Calculated properties

Q: What does PBEsol give for In₄NiCoCa₂ (Amm2)?
A: The E_form is -0.31 eV atom⁻¹.

Task: estimate the LDA result for CuAl2Se4 (I-42m).
Answer: E_form -0.60 eV atom⁻¹

Q: What does r2SCAN give for MgSb₂O₆ (P3̄1m) (remark: doubtful: two programs disagree under PBEsol)?
A: The E_form is -1.88 eV atom⁻¹.
When MgSb2O6 (bystromite (tetragonal), P42/mnm) is measured, the formation enthalpy is -1743 kJ/mol (powder, 298.15 K, high-temperature oxide melt solution calorimetry).

Q: What does r2SCAN give for CdTaTi₂ (Fm3̄m)?
A: The E_form is 0.13 eV atom⁻¹.

Q: What does r2SCAN give for CuCsC₂ (P4₂/mmc)?
A: The E_form is 0.16 eV atom⁻¹.

Q: What does PBEsol give for In6Se3S (Pm)?
A: The E_form is -0.38 eV atom⁻¹.

Task: estimate the r2SCAN result for HgSn₃Pb₂S₆ (Cm).
Answer: E_form -0.46 eV atom⁻¹

Task: estimate the HSE06 result for Fe₂P (I4/mcm) (remark: doubtful).
Answer: E_form -0.06 eV atom⁻¹
Experimentally, Fe2P (P-62m) has a formation enthalpy of -160.2 kJ/mol, or -0.5535 eV/atom (298 K).

Q: What does PBEsol give for CaSrCs₂I₆ (Fm3̄m)?
A: The E_form is -1.79 eV atom⁻¹.

Task: estimate the SevenNet-0 (machine-learned potential) result for Mo₂S₃Se (P3m1) (remark: doubtful: it includes the strain energy of another functional's geometry).
Answer: E_form -0.85 eV atom⁻¹

Task: estimate the LDA result for trigonal Mg₃As₂.
Answer: E_form -0.64 eV atom⁻¹
In experiments on Mg3As2 (phase not stated), the formation enthalpy is -371.5 kJ/mol (298 K).

Q: What does PET-MAD-S 1.6 (machine-learned potential) give for PbGe₄SeTe₄ (I4/mmm)?
A: The E_form is -0.13 eV atom⁻¹.

Task: estimate the r2SCAN result for TiZrBSe (P6̄m2).
Answer: E_form -1.13 eV atom⁻¹

Q: What does rVV10 give for AlIn₃Sb₂As₂ (C2) (remark: doubtful: it includes the strain energy of another functional's geometry)?
A: The E_form is -0.16 eV atom⁻¹.

Task: estimate the HSE06 result for Cu2HgSnTe4 (I-42m).
Answer: E_form -0.27 eV atom⁻¹

Task: estimate the HSE06 result for Ag₂LiMg₄ (R3̄m) (remark: doubtful: it includes the strain energy of another functional's geometry).
Answer: E_form -0.14 eV atom⁻¹

Task: estimate the r2SCAN+D3(BJ) result for AsP3 (P-3m1).
Answer: E_form 0.06 eV atom⁻¹

Q: What does PBEsol give for Hg₂Cd₂Se₃Te (P3m1)?
A: The E_form is -0.33 eV atom⁻¹.

Q: What does r2SCAN+D3(BJ) give for Na2YScSe4 (P2/m) (remark: doubtful: it includes the strain energy of another functional's geometry)?
A: The E_form is -1.94 eV atom⁻¹.

Q: What does r2SCAN give for MgAs₂O₆ (P3̄1m)?
A: The E_form is -1.77 eV atom⁻¹.

Task: estimate the LDA result for Cd₃BeTe₄ (P4̄3m) (remark: doubtful: it includes the strain energy of another functional's geometry).
Answer: E_form -0.30 eV atom⁻¹

Task: estimate the MACE-MPA-0 (machine-learned potential) result for AgCsSiC (Ama2).
Answer: E_form 0.72 eV atom⁻¹

Task: estimate the PBEsol result for Zn₃Au₂IrZr₃ (P6̄2m).
Answer: E_form -0.52 eV atom⁻¹

Q: What does r2SCAN give for Hf₂SiB₆ (P6/mmm)?
A: The E_form is -0.37 eV atom⁻¹.

Task: estimate the SG4 result for Ga₂AuAgZr₈ (P422).
Answer: E_form -0.35 eV atom⁻¹

Task: estimate the RPA@r2SCAN result for PtV₅ (C2/m).
Answer: E_form -0.30 eV atom⁻¹

Q: What does LAK give for chalcopyrite ZnGeSb₂ (I4̄2d) (remark: doubtful: it includes the strain energy of another functional's geometry)?
A: The E_form is -0.08 eV atom⁻¹.

Task: estimate the LDA result for Al₄ScSb₂P₃ (P1).
Answer: E_form -0.45 eV atom⁻¹

Q: What does r2SCAN+D3(BJ)-ATM give for GaPTe2Se2 (P1) (remark: doubtful: it includes the strain energy of another functional's geometry)?
A: The E_form is -0.19 eV atom⁻¹.

Task: estimate the r2SCAN result for Sn₄SrSe₅ (Immm).
Answer: E_form -0.79 eV atom⁻¹

Q: What does HSE06 give for B₃Al₂P₂Sb₃ (R3m)?
A: The E_form is -0.09 eV atom⁻¹.

Task: estimate the optB86b-vdW result for CsRbBi2S4 (C2) (remark: doubtful: it includes the strain energy of another functional's geometry).
Answer: E_form -0.85 eV atom⁻¹